DFT results

The (110) face of cubic Sc-Au-Zn-Al compound ScAuZnAl (space group F-43m, no. 216) (11.4 Å thick layer) was studied in HSE06, where its density of electronic states g(E) within roughly 0.2 eV on either side of the Fermi level equals 0.289 states/eV per atom. Within r2SCAN, MgAuSb (space group F-43m) is found to have a density of electronic states g(E) within roughly 0.2 eV on either side of the Fermi level of 0.139 states/eV per atom. Within HISS, the (110) face of cubic titanium ruthenium silicide TiRu<sub>2</sub>Si (space group Fm-3m, no. 225) (18.9 Å thick layer) is found to have a density of electronic states g(E) within roughly 0.2 eV on either side of the Fermi level of 0.136 states/eV per atom. The (111) face of cubic scandium indium oxide Sc<sub>6</sub>In<sub>2</sub>O (space group Fm-3m, no. 225) (15.4 Å thick layer) was studied in HSE06, where its density of electronic states g(E) within roughly 0.2 eV on either side of the Fermi level equals 0.876 states/eV per atom. rhombohedral hafnium gallium nitride Hf<sub>2</sub>GaN (space group R-3m, no. 166) was studied in r2SCAN+SOC, where its density of electronic states g(E) within roughly 0.2 eV on either side of the Fermi level equals 0.347 states/eV per atom and its mean carrier speed at the Fermi energy equals 5.246 10⁵ m/s. Within LDA (VWN), Fe4CoAl2 (space group R-3m) is found to have a density of electronic states g(E) within roughly 0.2 eV on either side of the Fermi level of 0.874 states/eV per atom, a degree of spin polarisation around E<sub>F</sub> of 32.76 % and a maximum local spin moment of 2.026 Bohr magnetons. Within HSE06, the (001) face of orthorhombic Rh-Cu-Al compound Rh<sub>5</sub>CuAl<sub>6</sub> (space group Immm, no. 71) (6.4 Å thick layer) (remark: doubtful) is found to have a density of electronic states g(E) within roughly 0.2 eV on either side of the Fermi level of 0.241 states/eV per atom. Within r2SCAN, ErFe2Si2 (space group I4/mmm) is found to have a density of electronic states g(E) within roughly 0.2 eV on either side of the Fermi level of 0.760 states/eV per atom, a degree of spin polarisation around E<sub>F</sub> of -57.43 % and a maximum local spin moment of 2.890 Bohr magnetons. A sheet of Ti2ZrMoSe8 (space group C2/m) (2 layers) was studied in LDA, where its density of electronic states g(E) within roughly 0.2 eV on either side of the Fermi level equals 0.632 states/eV per atom and its maximum local spin moment equals 0.000 Bohr magnetons. Within r2SCAN, the (100) surface of VZnGa2 (space group I-4m2) (7.3 Å film) (remark: doubtful: the cells may differ in a second way, such as a distortion that only some of them made, so their differences needn't come from the stated change) is found to have a density of electronic states g(E) within roughly 0.2 eV on either side of the Fermi level of 0.736 states/eV per atom. The (0001) face of hexagonal Au-Ga-Sn compound Au<sub>2</sub>Ga<sub>2</sub>Sn (space group P6<sub>3</sub>/mmc, no. 194) (19.1 Å thick layer) was studied in PBEsol (remark: doubtful), where its density of electronic states g(E) within roughly 0.2 eV on either side of the Fermi level equals 0.350 states/eV per atom. Measurements on HoCu2Si2 (I4/mmm) find an ordered moment of 8.22 μB (for Ho, 4.2 K, neutron powder diffraction). HoCu₂Si₂ (space group I4/mmm, no. 139) was studied in HISS, where its density of electronic states g(E) within roughly 0.2 eV on either side of the Fermi level equals 0.166 states/eV per atom, its degree of spin polarisation around E<sub>F</sub> equals 2.34 % and its maximum local spin moment equals 4.033 Bohr magnetons. Within r2SCAN, the (10-10) face of hexagonal Mo-Pt compound MoPt<sub>5</sub> (space group P-62m, no. 189) (12.4 Å thick layer) is found to have a density of electronic states g(E) within roughly 0.2 eV on either side of the Fermi level of 1.050 states/eV per atom. Within PBEsol, the (010) face of monoclinic Ca-Ag-Cu compound Ca<sub>2</sub>AgCu<sub>2</sub> (space group C2/c, no. 15) (5.6 Å thick layer) (remark: doubtful) is found to have a density of electronic states g(E) within roughly 0.2 eV on either side of the Fermi level of 0.467 states/eV per atom. Within LDA, the (110) face of tetragonal Zr-Au compound ZrAu<sub>2</sub> (space group I4/mmm, no. 139) (7.5 Å thick layer) is found to have a density of electronic states g(E) within roughly 0.2 eV on either side of the Fermi level of 0.652 states/eV per atom. Within LDA, a (101) thin film of Ta-Fe-Rh compound Ta<sub>4</sub>FeRh (thickness ~8 Å, Co replacing the outermost Fe atoms) is found to have a density of electronic states g(E) within roughly 0.2 eV on either side of the Fermi level of 1.141 states/eV per atom. Sc3PtNi2 (space group P4/mmm) was studied in HISS, where its density of electronic states g(E) within roughly 0.2 eV on either side of the Fermi level equals 0.489 states/eV per atom. Within LDA, the (110) surface of CrTiZrN3 (space group I4mm) (8.7 Å film) is found to have a density of electronic states g(E) within roughly 0.2 eV on either side of the Fermi level of 0.283 states/eV per atom, a degree of spin polarisation around E<sub>F</sub> of -20.05 % and a maximum local spin moment of 3.172 Bohr magnetons. Within r2SCAN+SOC, tetragonal lutetium copper silicide LuCu<sub>2</sub>Si<sub>2</sub> (space group I4/mmm, no. 139) is found to have a density of electronic states g(E) within roughly 0.2 eV on either side of the Fermi level of 0.192 states/eV per atom. The (100) face of tetragonal Cr-Co-Pt compound CrCoPt<sub>2</sub> (space group I4/mmm, no. 139) (5.6 Å thick layer) was studied in r2SCAN (remark: not the ground state), where its density of electronic states g(E) within roughly 0.2 eV on either side of the Fermi level equals 0.815 states/eV per atom, its degree of spin polarisation around E<sub>F</sub> equals 10.49 % and its maximum local spin moment equals 3.680 Bohr magnetons. Within HSE06, the (100) face of tetragonal Ti-Pd-Sn compound TiPd<sub>2</sub>Sn (space group I4/mmm, no. 139) (6.4 Å thick layer) is found to have a density of electronic states g(E) within roughly 0.2 eV on either side of the Fermi level of 0.638 states/eV per atom. Within PBEsol, the (110) surface of Zr4WZn3 (space group P4/mmm) (11.8 Å film) is found to have a density of electronic states g(E) within roughly 0.2 eV on either side of the Fermi level of 0.851 states/eV per atom. The (110) face of tetragonal cobalt zinc silicide Co<sub>2</sub>ZnSi (space group P4/mmm, no. 123) (15.2 Å thick layer) was studied in r2SCAN+rVV10, where its density of electronic states g(E) within roughly 0.2 eV on either side of the Fermi level equals 0.601 states/eV per atom. rhombohedral Ca-Cu-Al compound CaCu<sub>2</sub>Al (space group R-3m, no. 166) was studied in vdW-DF-C09, where its density of electronic states g(E) within roughly 0.2 eV on either side of the Fermi level equals 0.433 states/eV per atom and its mean carrier speed at the Fermi energy equals 7.463 10⁵ m/s.